Calculated properties

| compound | space group | case | measured | method | result |
|---|---|---|---|---|---|
| wurtzite cadmium monoxide | P63mc, No. 186 | - | CdO (cubic, Fm-3m): density = 8150 kg/m³ (298 K) | DFT-PBEsol | lattice constant a 3.635 angstrom; lattice constant c 5.669 angstrom; density 6.574 g/cm^3; average distance from each atom to its closest neighbor 2.189 angstrom; minimum first-shell distance around O 2.189 angstrom; d_max from O to its first coordination shell 2.213 angstrom |
| AlTlCu2Se4 | I-42m, No. 121 | - | - | DFT-r2SCAN | lattice constant a 5.779 angstrom; lattice constant c 11.29 angstrom; density 5.939 g/cm^3; average distance from each atom to its closest neighbor 2.450 angstrom |
| CrB-type zirconium monosilicide | - | -3% [001] uniaxial strain | ZrSi (Cmcm): a = 3.752, b = 9.9, c = 3.749 Å (powder, Debye-Scherrer X-ray diffraction, on the paper's own axes); unstrained ZrSi (B27 orthorhombic, Pnma): density = 5.56 g/cm³ | DFT-r2SCAN | lattice constant a 3.831 angstrom; lattice parameter b 9.974 angstrom; lattice constant c 3.643 angstrom; density 5.693 g/cm^3; average distance from each atom to its closest neighbor 2.566 angstrom; minimum first-shell distance around Si 2.408 angstrom |
| Ga5In2As5Sb2 | R3m, No. 160 | pressure: 2 GPa | - | DFT-r2SCAN | lattice constant a 4.151 angstrom; lattice constant c 71.30 angstrom; density 5.601 g/cm^3; average distance from each atom to its closest neighbor 2.490 angstrom; minimum first-shell distance around Ga 2.427 angstrom; d_max from Ga to its first coordination shell 2.612 angstrom |
| In7Te10 | R32, No. 155 | - | a = 14.873, c = 18.91 Å (diffraction) | DFT-r2SCAN | lattice constant a 15.27 angstrom; lattice constant c 19.21 angstrom; density 5.343 g/cm^3; average distance from each atom to its closest neighbor 2.790 angstrom; minimum first-shell distance around Te 2.744 angstrom; d_max from Te to its first coordination shell 2.872 angstrom |
| SnGeTe3 | P-31m | -1% biaxial strain in the (0001) plane | - | r²SCAN+rVV10 | lattice constant a 7.093 angstrom; lattice constant c 7.231 angstrom; density 6.052 g/cm^3; average distance from each atom to its closest neighbor 2.649 angstrom; minimum first-shell distance around Sn 3.076 angstrom; d_max from Sn to its first coordination shell 3.076 angstrom |
| NbFeF6 | Fm-3m, No. 225 | - | - | DFT-r2SCAN | lattice constant a 7.994 angstrom; density 3.416 g/cm^3; average distance from each atom to its closest neighbor 1.990 angstrom; minimum first-shell distance around Fe 2.010 angstrom; d_max from Fe to its first coordination shell 2.010 angstrom |
| In5CuPd4 | P3m1, No. 156 | (0001) in-plane biaxial strain of -2% | - | DFT-r2SCAN | lattice constant a 3.164 angstrom; lattice constant c 21.21 angstrom; density 9.601 g/cm^3; average distance from each atom to its closest neighbor 2.729 angstrom; minimum first-shell distance around In 2.715 angstrom; d_max from In to its first coordination shell 2.788 angstrom |